Computed values

Calculations on monoclinic Rb2Ti4O9 (C2/m, monoclinic) with an optimally tuned hybrid with spin-orbit coupling yield a calculated band gap of 5.50 eV.
Calculations on antiperovskite Sr3SbN (start: r²SCAN) with GW (G0W0@r²SCAN) yield a calculated band gap of 1.19 eV. Measurements on Sr3SbN (Pm-3m) find a band gap of 1.15 eV (powder, diffuse reflectance).
Calculations on orthorhombic HoTeI (Pmmn, orthorhombic) with HSE06 hybrid DFT (remark: 4f levels left out) yield a calculated band gap of 2.06 eV.
Calculations on hexagonal La3CuSiS7 (P63, hexagonal) with r2SCAN meta-GGA yield a calculated band gap of 2.03 eV.
Calculations on orthorhombic MgInI3 (Cmcm, orthorhombic) with HSE06 hybrid DFT yield a calculated band gap of 3.11 eV.
With r2SCAN meta-GGA, we obtain for V6SiC4 (Cmcm) a calculated band gap of 0.00 eV.
With DD-RSH-CAM with spin-orbit coupling, we obtain for monoclinic Hg6Si2O7 (C2/m, monoclinic) a calculated band gap of 2.82 eV.
With HSE06 hybrid DFT, we obtain for monoclinic Ag2GeTeS2 (Cc, monoclinic) a calculated band gap of 1.17 eV.
Calculations on orthorhombic BaY2ZnO5 (Pnma, orthorhombic) with r²SCAN+rVV10 yield a calculated band gap of 3.62 eV.
With HSE06 hybrid DFT, we obtain for rhombohedral Sr3TeO6 (R-3, rhombohedral) a calculated band gap of 5.15 eV.
With HSE06 hybrid DFT, we obtain for tetragonal RhNbO4 (I41md, tetragonal) a calculated band gap of 2.51 eV.
Calculations on CdPt2Se3 (P-3m1) with r2SCAN meta-GGA yield a calculated band gap of 0.00 eV.
Calculations on orthorhombic PbZrO3 (Amm2, orthorhombic) with G0W0 with spin-orbit coupling yield a calculated band gap of 3.72 eV.
With r2SCAN meta-GGA, we obtain for tetragonal ZrNi2ZnAl4 (I4/mmm, tetragonal) a calculated band gap of 0.00 eV.
Calculations on monoclinic LuScO2I2 (C2/m, monoclinic) with HSE06 hybrid DFT yield a calculated band gap of 3.50 eV.
Calculations on tetragonal Zn2TiO4 (P4322, tetragonal) with DD-r²SCANH with spin-orbit coupling yield a calculated band gap of 4.91 eV. When Zn2TiO4 (cubic inverse spinel, Fd-3m) is measured, the optical gap is 3.44 eV (direct Tauc plot, phase assigned within multiphase powder, diffuse reflectance Tauc plot).
With r2SCAN meta-GGA, we obtain for tetragonal CaLaPd4Si4 (P4/mmm, tetragonal) a calculated band gap of 0.00 eV.
With r2SCAN meta-GGA, we obtain for orthorhombic BaB4S7 (Pmn21, orthorhombic) a calculated band gap of 3.16 eV.
With r2SCAN meta-GGA, we obtain for orthorhombic Y3GeN (Cmcm, orthorhombic) a calculated band gap of 0.00 eV.
Calculations on orthorhombic GeSeS (I212121, orthorhombic) with r2SCAN meta-GGA yield a calculated band gap of 2.25 eV.
Calculations on tetragonal LiAlGeSe4 (I-4, tetragonal) with HSE06 hybrid DFT yield a calculated band gap of 2.78 eV.
Calculations on triclinic Ba8ScCr7F40 (P1, triclinic) with r²SCAN+U yield a calculated band gap of 4.06 eV.
With HSE06 hybrid DFT, we obtain for orthorhombic SrAu2(SO4)4 (Fddd, orthorhombic) a calculated band gap of 3.63 eV.
With DD-r²SCANH with spin-orbit coupling, we obtain for monoclinic ordered Sc0.125Ga0.875N (Cm, monoclinic) a calculated band gap of 3.83 eV.
With HSE06 hybrid DFT, we obtain for tetragonal BeZnGe2As4 (I-4, tetragonal) a calculated band gap of 1.29 eV.
Calculations on monoclinic K2PbTe2 (P21/c, monoclinic) with r²SCAN+rVV10 yield a calculated band gap of 1.50 eV.
With HSE06 hybrid DFT, we obtain for cubic ordered In0.75Ga0.25Bi (P-43m, cubic) a calculated band gap of 0.00 eV.
With r²SCAN+U, we obtain for triclinic Mn2VSbO6 (P1, triclinic) a calculated band gap of 1.38 eV.
With HSE06 hybrid DFT, we obtain for CaPdAs (Pnma) a calculated band gap of 0.00 eV.
Calculations on orthorhombic In2Te2S (Imm2, orthorhombic) with HSE06 hybrid DFT yield a calculated band gap of 1.82 eV.
Calculations on stannite CuZn2InSe4 with HSE06 hybrid DFT yield a calculated band gap of 1.44 eV.
Calculations on trigonal Zr3TeCl7 (P3m1, trigonal) with HSE06 hybrid DFT yield a calculated band gap of 1.17 eV.